Computed values

KInCl3F (space group P6322)
functional: r²SCAN
atomic volume: 31.0 Å3/atom

AgI (space group P3m1)
functional: r²SCAN+rVV10
crystallographic density Dx: 6.18 g/cm^3
signed distance to the hull of all other phases (positive above): 40 meV per atom
atomisation energy per atom: 2.54 eV/atom
experiment: AgI (iodyrite, P63mc): density = 5.7 g/cm³; AgI (phase not stated): cohesive energy = 108.3 kcal/mol (experimental atomization energy per formula unit)

wolframite-type iron(III) vanadate
functional: r²SCAN+U, averaged at 300 K
average hole effective mass: 1.88 m_e

tantalum orthoborate (space group I4_1/a, #88)
functional: r²SCAN
position of the strongest infrared absorption line: 787 cm-1
IR intensity of the strongest mode: 3524 km/mol per formula unit
total IR intensity per unit volume: 162.99 km/mol per Å³
relative contribution of the strongest band to the total infrared intensity: 44 %
ω_max(Γ) without LO-TO splitting: 891 cm-1

Sn3Cd3Lu2 (space group R-3m, #166)
functional: r²SCAN+rVV10
solar absorptance of a flat surface: 27 %
plasmonic FOM (−Re ε/Im ε) at 633 nm: 0.66
R(633 nm): 73 %
daylight transmittance at a film thickness of 10 nm: 18 %
reflectance difference between polarizations at 633 nm: 4 points
imaginary part of the interband dielectric function averaged over 800–2500 nm: 59.9

zinc platinocyanide (space group Cccm, #66)
functional: r²SCAN
static dielectric constant ε0: 4.0

Cs2ClF3 (space group I4mm, #107)
functional: HSE06
calculated direct band gap: 5.15 eV

ThRu3Si2 (space group P6/mmm)
functional: r²SCAN
solar absorptance of a flat surface: 41 %
plasmonic FOM (−Re ε/Im ε) at 633 nm: 0.00
R(633 nm): 55 %
daylight transmittance at a film thickness of 10 nm: 24 %
reflectance difference between polarizations at 633 nm: 18 points
imaginary part of the interband dielectric function averaged over 800–2500 nm: 32.0

antifluorite potassium chloroplatinate
functional: HSE06
calculated bandgap: 3.15 eV

TlSr2Ba2 (space group I4/mmm, #139)
functional: r²SCAN
atomic volume: 51.7 Å3/atom

Pd2LaSi2 (space group I4/mmm, #139)
functional: r²SCAN
crystallographic density Dx: 7.38 g/cm^3
Fermi-level density of states: 0.46 per eV per atom

lithium aluminum chloride (space group Pc, #7)
functional: r²SCAN+rVV10
signed distance to the hull of all other phases (positive above): -6 meV per atom

K2Li2Be3F10 (space group P21212)
functional: r²SCAN+rVV10
atomic volume: 14.9 Å3/atom

mercury(II) iodide (space group Pna2_1, #33)
functional: r²SCAN+D4 with independent particles and r²SCAN+D4's gap, at long wavelengths
zero-frequency birefringence at the independent-particle level: 0.036
static refractive index in the independent-particle approximation: 2.38
experiment: HgI2 (P42/nmc): refractive index = 2.45 (at 589 nm, lower of two listed values); HgI2 (tetragonal, P42/nmc): size of the birefringence = 0.293 (at 589 nm)

BiIrZr (space group F-43m, #216)
functional: r²SCAN+rVV10
enthalpy of formation: -0.78 eV/atom

Li2HgSnSe4 (space group I-42m)
functional: HSE06
atomic volume: 26.2 Å3/atom

BiLi5Se4 (space group Immm, #71)
functional: r²SCAN+rVV10
maximum Brillouin figure of merit n⁷p²/(ρv): 2464.9 10⁻⁹ m² s/kg
dn_avg/dP: 20.18 10⁻³ per GPa
max. stress optical coefficient (SOC): 37.82 per TPa
maximum acousto-optical figure of merit n⁶p²/(ρv³) for longitudinal sound waves: 35.1 10⁻¹⁵ s³/kg

NaCoC2O6 (space group P-3, #147)
functional: r²SCAN
enthalpy of formation: -1.49 eV/atom

VO(OH)2 (space group C2/c)
functional: r²SCAN+rVV10
highest magnetic moment on any atom: 0.71 μB
Js: 0.00 T
ferromagnetic stabilization energy relative to the lowest competing magnetic order: -2.5 meV per magnetic atom

TlKRb2Cl4 (space group R-3m, #166)
functional: HSE06
calculated bandgap: 5.54 eV

YHTe (space group P-6m2, #187), temperature: 300, bands: hse06, carriers: holes, doping: 19
functional: derived from HSE06 and from r²SCAN's bands fitted to HSE06's (with spin-orbit coupling)
calculated E_gap with SO coupling: 2.11 eV

La5TlTe8 (space group I-4, #82), temperature: 300
functional: Boltzmann equation in PET-MAD, on a structure that the potential relaxed and DFT didn't
orientationally averaged κph at T = 300 K from the BTE with MLIP force constants: 0.73 W/(m K)
lattice thermal conductivity along the most conductive direction at 300 K from the Boltzmann transport equation with a machine-learned potential: 0.77 W/(m K)
lattice thermal conductivity along the least conductive direction at 300 K (BTE, machine-learned potential): 0.72 W/(m K)
MLIP-based Boltzmann-transport lattice thermal conductivity anisotropy (highest/lowest direction) at 300 K: 1.07
average lattice thermal conductivity without isotope scattering at 300 K from the Boltzmann transport equation with a machine-learned interatomic potential: 0.74 W/(m K)
avg. phonon linewidth/frequency (300 K, BTE, ML potential): 2.0 %

Lu3C4I2 (space group C2/m, #12)
functional: r²SCAN+rVV10
optical transmission window width above the lowest-energy plasmon: 0.38 eV
photon-energy span of the hyperbolic band: 1.08 eV
C*: 63
lightness index L*: 77
a* (CIE 1976 L*a*b*): 4
b* (yellowness/blueness): 63

Sn2Li3Cl7 (space group Cm, #8)
functional: PBEsol
crystallographic density Dx: 3.33 g/cm^3

BiCl3 (space group P63/m)
functional: r²SCAN
atomic volume: 26.7 Å3/atom
experiment: BiCl3 (Pna21): volume = 27.58 Å³/atom (diffraction)

MoAlScO6 (space group Pbcn, #60)
functional: r²SCAN+U
net magnetic moment μ: 0.00 μB per atom

Sc2PtN2 (space group I4/mmm, #139)
functional: r²SCAN
crystallographic density Dx: 8.38 g/cm^3
signed distance to the hull of all other phases (positive above): 48 meV per atom
atomisation energy per atom: 6.37 eV/atom
Fermi-level density of states: 0.08 per eV per atom

PaB12 (space group Fm-3m, #225)
functional: r²SCAN
net magnetic moment μ: 0.00 μB per atom

Na3SeO3F (space group R3m, #160)
functional: r²SCAN
maximum electromechanical coupling coefficient k_t²: 1.8 %
largest d33 over all crystal orientations: 6.0 pC/N
highest longitudinal piezoelectric stress constant: 0.29 C/m2
g33,max: 115.4 mV m/N
dh: 0.8 pC/N
highest piezoelectric charge constant in shear: 9.4 pC/N

AcTe2 (space group P4/nmm, #129)
functional: r²SCAN+rVV10
atomic volume: 34.4 Å3/atom

WMnLi2O6 (space group R-3, #148)
functional: r²SCAN
calculated direct band gap: 1.69 eV

SrSnP (space group P4/nmm)
functional: anisotropic Eliashberg theory in PBEsol
superconducting transition temperature from anisotropic Eliashberg theory: 0.7 K
experiment: superconducting temperature = 2.3 K (by heat capacity, on a single crystal)